Calculated properties

We ran r2SCAN+rVV10 on a sheet of NiBi2F8 [C2/m] (2 layers) (remark: not the ground state) and found that its valence band maximum below the vacuum level is 7.81 eV. We ran r2SCAN on the (110) surface of ScSeS [C2/m] (14.5 Å film) and found that its valence band maximum below the vacuum level is 4.45 eV. When a 2D form of 2H-WS$_2$ (1 layer) is calculated with LDA, the valence band maximum below the vacuum level is 5.63 eV. Experimentally, WS2 (R3m) has an ionisation energy of 5.74 eV (film, 1 layer). We ran r2SCAN+D3(BJ) on a 2D form of BaBi$_2$O$_4$ [R$\bar{3}$m] (1 layer) and found that its valence band maximum below the vacuum level is 4.74 eV. We ran optB88-vdW on a HgGe$_2$S$_2$(11$\bar{2}$0) slab [R$\bar{3}$m] (3.6 Å film) and found that its valence band maximum below the vacuum level is 4.65 eV. When a 2D form of ordered Zr$_{0.5}$Ti$_{0.5}$I$_2$ [Cm] (3 layers) is calculated with r2SCAN+D3(BJ) (remark: doubtful), the valence band maximum below the vacuum level is 4.12 eV. When a CaGa$_2$SiN$_4$(100) slab [I$\bar{4}$2m] (12.3 Å film) is calculated with r2SCAN, the valence band maximum below the vacuum level is 5.51 eV. When an ordered Ga$_{0.6}$Al$_{0.4}$As$_{0.8}$Sb$_{0.2}$(010) slab [Cm] (6.1 Å film) is calculated with PBEsol, the valence band maximum below the vacuum level is 5.05 eV. When a Li$_2$BaGeO$_4$(100) slab [I$\bar{4}$2m] (10.8 Å film) is calculated with r2SCAN, the valence band maximum below the vacuum level is 6.05 eV. We ran HISS+SOC on an YbAl$_2$Si$_2$(11$\bar{2}$0) slab [P$\bar{3}$m1] (4.1 Å film) (remark: doubtful: this k-mesh is coarse for a metal) and found that its valence band maximum below the vacuum level is 4.70 eV. We ran PBEsol on a thin (110)-oriented layer of MgScGa (about 9 Å thick) and found that its valence band maximum below the vacuum level is 3.93 eV. We ran r2SCAN on an YAuO(100) slab [P4/nmm] (7.6 Å film) and found that its valence band maximum below the vacuum level is 4.01 eV. When the (010) surface of CdHg2Zn2Se5 [Imm2] (6.3 Å film) is calculated with LDA, the valence band maximum below the vacuum level is 5.33 eV. We ran MS-B86bl on a GdRuO$_4$(001) slab [P2$_1$/c] (10.8 Å film) (remark: not the ground state; doubtful) and found that its valence band maximum below the vacuum level is 4.47 eV. We ran r2SCAN on the (11-20) surface of Cd3HgS2Se2 [R3m] (4.2 Å film) and found that its valence band maximum below the vacuum level is 5.96 eV. We ran PBEsol on a Bi$_2$Se$_3$(0001) slab [R$\bar{3}$c] (13.0 Å film) and found that its valence band maximum below the vacuum level is 4.76 eV.